First-principles data

Task: estimate the GFN1-xTB (tight binding) result for Sn$_{2}$Si$_{7}$C in R3m, no. 160 (-1.5% (0001) biaxial strain).
Answer: volume per atom 20.8 Å^3/atom

Task: estimate the Vashishta (force field) result for cubic InP in F-43m, no. 216 (shear strain of +3.6% between the [001] and [110] directions).
Answer: lowest optical phonon frequency at Γ (imaginary shown as negative) 315.8 1/cm

Q: What does HSE06 give for SrLaAg$_{2}$Ga$_{2}$ in P-3m1, no. 164 (uniaxial ε_[11-20] = +2.4%, ε$_{⊥}$ = 0) (remark: doubtful: it relaxed to a cell whose proportions differ from the given one's by over 8%)?
A: The lowest optical phonon frequency at Γ (imaginary shown as negative) is 70.16 1/cm.

Task: estimate the GAM result for LiFeF$_{6}$ in P312, no. 149.
Answer: calculated bandgap energy 1.46 eV

Q: What does PBEsol give for In2SeI4 in I4/mmm (remark: without LO-TO splitting)?
A: The ω$_{max}$(Γ) is 148 1/cm.

Task: estimate the LAK result for Ca$_{3}$Ag$_{2}$Cu in Cmmm, no. 65 (remark: doubtful: it includes the strain energy of another functional's geometry).
Answer: ΔH$_{f}$ -0.13 eV atom⁻¹

Q: What does PBEsol give for InGa$_{6}$P$_{7}$ in Imm2, no. 44 (+1.6% (001) biaxial strain)?
A: The volume per atom is 21.1 Å^3/atom.

In the lab, unstrained HgO (Pnma) shows a band gap of 2.2 eV (at an unstated temperature).
Task: estimate the HSE06+D3 result for orthorhombic HgO (shear strain of +1.12% between the [100] and [001] directions) (remark: doubtful: two programs disagree under rVV10).
Answer: calculated bandgap energy 2.59 eV

Task: estimate the PBEsol+DMFT result for NbW$_{3}$ in P4/mmm, no. 123.
Answer: largest long-lived d-shell local moment in the paramagnetic state 0.000 Bohr magnetons, instantaneous d-shell moment (maximum over sites) 1.695 Bohr magnetons and effective mass enhancement 1.015

Q: What does r2SCAN give for Ti$_{3}$MoSi$_{2}$ in Fmm2, no. 42?
A: The longest Ti–neighbour distance in the first coordination sphere is 3.295 Å.

In the lab, unstrained SrAl4O7 (C2/c) shows a volume of 13.03 Å³/atom (diffraction).
Task: estimate the r2SCAN result for SrAl$_{4}$O$_{7}$ in C2/c, no. 15 (uniaxial strain ε = -2% along [010]).
Answer: volume per atom 13.0 Å^3/atom

Q: What does HSE06 give for MgSiPSb in I2$_{1}$2$_{1}$2$_{1}$, no. 24 (constrained to the MgSiPAs lattice)?
A: The mean nearest-neighbor separation is 2.337 Å and the average distance from the Sb site to its 4 nearest neighbors is 2.567 Å.